DFT results

In the lab, Pr4O4Se3 (Amm2) shows a volume of 20.11 Å³/atom (293 K, diffraction). Calculations on Pr₄O₄Se₃ in No. 38 with r²SCAN yield a volume of 20.6 Å^3/atom.